tetragonal TaNbC₂ (space group P4/mmm)
functional: DFT (r2SCAN)
elastic stiffness constant C13: 137.6 GPa
elastic stiffness constant C33: 704.1 GPa
elastic stiffness constant C44: 185.5 GPa

wurtzite ZnO (space group P63mc)
functional: DFT (LDA)
elastic stiffness constant C13: 121.8 GPa
elastic stiffness constant C33: 233.7 GPa
elastic stiffness constant C44: 35.52 GPa
Hill-averaged Poisson ratio: 0.383
longitudinal sound speed in the polycrystalline material: 6.007 km/s
transverse wave speed cT in a polycrystalline solid: 2.621 km/s
experiment: C13 = 104 GPa (zincite, single crystal, 298 K), C33 = 210.9 GPa (single crystal, 300 K), C44 = 42.5 GPa (hexagonal (6mm), single crystal), Poisson's ratio = 0.35 (wurtzite, single crystal, average computed from measured stiffnesses), longitudinal speed of sound = 6.4 km/s (300 K), transverse speed of sound = 2868 m/s (ceramic, conventionally sintered, extrapolated to zero porosity, ultrasonic velocity)

rhombohedral MgB₂ZrO₆ (space group R3̄)
functional: DFT-PBEsol
elastic stiffness constant C13: 85.01 GPa
elastic stiffness constant C33: 187.9 GPa
elastic stiffness constant C44: 67.41 GPa
Hill-averaged Poisson ratio: 0.273
longitudinal sound speed in the polycrystalline material: 7.944 km/s
transverse wave speed cT in a polycrystalline solid: 4.438 km/s

rhombohedral MoTaSi₂ (space group R3̄m)
functional: DFT-PBE
elastic stiffness constant C13: 154.9 GPa
elastic stiffness constant C33: 179.8 GPa
elastic stiffness constant C44: 112.4 GPa
ħω_p (directional average): 5.029 eV
unscreened plasma energy in the basal plane: 5.006 eV
intraband plasma frequency ωp (E ∥ c): 5.074 eV

tetragonal TaRe₂ (space group I4/mmm)
functional: DFT-PBE
elastic stiffness constant C13: 215.6 GPa
elastic stiffness constant C33: 488.5 GPa
elastic stiffness constant C44: 150.5 GPa
Hill-averaged Poisson ratio: 0.298
longitudinal sound speed in the polycrystalline material: 5.085 km/s
transverse wave speed cT in a polycrystalline solid: 2.729 km/s

tetragonal Zr₂CP (space group P4/mmm)
functional: DFT (LDA)
elastic stiffness constant C13: 57.88 GPa
elastic stiffness constant C33: 460.6 GPa
elastic stiffness constant C44: 91.35 GPa
Hill-averaged Poisson ratio: 0.226
longitudinal sound speed in the polycrystalline material: 7.611 km/s
transverse wave speed cT in a polycrystalline solid: 4.531 km/s

PbMgSeTe (space group R3m)
functional: DFT (LDA)
elastic stiffness constant C13: 26.85 GPa
elastic stiffness constant C33: 84.50 GPa
elastic stiffness constant C44: 6.35 GPa

MoP (space group P-6m2)
functional: DFT-PBEsol
elastic stiffness constant C13: 167.8 GPa
elastic stiffness constant C33: 517.3 GPa
elastic stiffness constant C44: 183.8 GPa
Hill-averaged Poisson ratio: 0.246
longitudinal sound speed in the polycrystalline material: 7.617 km/s
transverse wave speed cT in a polycrystalline solid: 4.422 km/s

CdZnSn2O6 (space group R3)
functional: DFT-PBEsol
elastic stiffness constant C13: 92.14 GPa
elastic stiffness constant C33: 179.7 GPa
elastic stiffness constant C44: 27.56 GPa
Hill-averaged Poisson ratio: 0.362
longitudinal sound speed in the polycrystalline material: 5.471 km/s
transverse wave speed cT in a polycrystalline solid: 2.542 km/s

MgCdZnTe3 (space group P3m1)
functional: DFT-PBE
elastic stiffness constant C13: 23.39 GPa
elastic stiffness constant C33: 67.01 GPa
elastic stiffness constant C44: 12.71 GPa
Hill-averaged Poisson ratio: 0.321
longitudinal sound speed in the polycrystalline material: 3.411 km/s
transverse wave speed cT in a polycrystalline solid: 1.751 km/s

rhombohedral SnZnTe₂ (space group R3̄m)
functional: RPBE
elastic stiffness constant C13: 34.42 GPa
elastic stiffness constant C33: 72.87 GPa
elastic stiffness constant C44: 23.93 GPa
Hill-averaged Poisson ratio: 0.320
longitudinal sound speed in the polycrystalline material: 3.401 km/s
transverse wave speed cT in a polycrystalline solid: 1.751 km/s

1T-SnSSe
functional: r2SCAN+D3(BJ)
elastic stiffness constant C13: 11.74 GPa
elastic stiffness constant C33: 28.92 GPa
elastic stiffness constant C44: 9.25 GPa
Hill-averaged Poisson ratio: 0.242

trigonal Al₃P₂As (space group P3m1)
functional: DFT-PBE
elastic stiffness constant C13: 38.80 GPa
elastic stiffness constant C33: 154.2 GPa
elastic stiffness constant C44: 39.34 GPa

tetragonal Cs₂RbTaSe₈ (space group I4̄2m)
functional: DFT (LDA)
elastic stiffness constant C13: 10.00 GPa
elastic stiffness constant C33: 46.62 GPa
elastic stiffness constant C44: 5.50 GPa

tetragonal LuBi₂O₄Cl (space group P4/mmm)
functional: DFT-PBE
elastic stiffness constant C13: 25.09 GPa
elastic stiffness constant C33: 80.35 GPa
elastic stiffness constant C44: 17.16 GPa
Hill-averaged Poisson ratio: 0.283
longitudinal sound speed in the polycrystalline material: 3.709 km/s
transverse wave speed cT in a polycrystalline solid: 2.041 km/s

Al2AsSb (space group R3m)
functional: DFT-PBE
elastic stiffness constant C13: 28.48 GPa
elastic stiffness constant C33: 115.1 GPa
elastic stiffness constant C44: 29.46 GPa